Calculated properties

Compound, Space group, Case, observed, Theory, Remark, Calculated largest gap near EF [eV], Calculated energy separation between the highest filled and lowest empty states [eV]
Hf2ZrS4Te2, -, "neutral Te-on-Hf antisite in a sheet, 36-atom cell", -, HSE06@PBE, -, 1.564, 1.564
Al4GeO8, C2/m, "Sn substituting for Al (6-fold site), 1 in 8", -, r²SCAN, -, 3.500, 0.000
W3MoSe7Te, P3m1, -, -, PBE0@PBE, -, 1.892, 1.892
Ge2Si, No. 6, -, -, vdW-DF-cx, -, 0.290, 0.290
K2WO4, P-1, -, -, GGA-PBEsol, -, 4.537, 4.537
Si6Ge5Sn, No. 1, -, -, r²SCAN, -, 0.620, 0.620
Al3PSb2, Cm, "neutral P-on-Sb antisite, 30-atom cell", -, HSE06@PBE, -, 1.609, 1.609
α-stannous sulfide, No. 62, "Pb(Sn), 1 of 16 replaced", "undoped SnS (herzenbergite, Pnma): band gap 1.1 eV (indirect)", HSE06@PBE, -, 1.346, 1.346
InY2N3, No. 139, "Cd(In), 1 of 5 replaced", -, GGA-PBEsol, "doubtful: the moment doesn't fit the electron count, so bands are partly filled on this k-mesh", 0.721, 0.000
GaInPAs, No. 8, "Hf(In) (next to 3 As and 1 P), Hf doping level: 25%", -, r²SCAN, -, 1.321, 0.000
spinel CdAl2S4, Fd-3m, -, "CdAl2S4 (I-4): band gap 3.94 eV (single crystal, 85 K, transmittance and reflectance)", HSE, -, 3.546, 3.546
cubic cadmium(II) selenide, No. 216, "V(Se)×, 32 atoms per supercell", "undoped CdSe (zincblende, F-43m): band gap 1.67 eV", DFT-LDA, -, 1.333, 1.333
WMo3S8, Pmm2, -, -, PBE+D3(BJ), -, 0.754, 0.754
MgAl2O4 (magnesium aluminium oxide), No. 74, -, -, HSE03, -, 6.054, 6.054
Al4PAs3, Amm2, "neutral Al vacancy (next to 3 As and 1 P), 32-atom cell", -, GGA-PBEsol, -, 0.896, 0.000
AlGaSc2N4, No. 160, -, -, DFT-LDA, -, 0.628, 0.628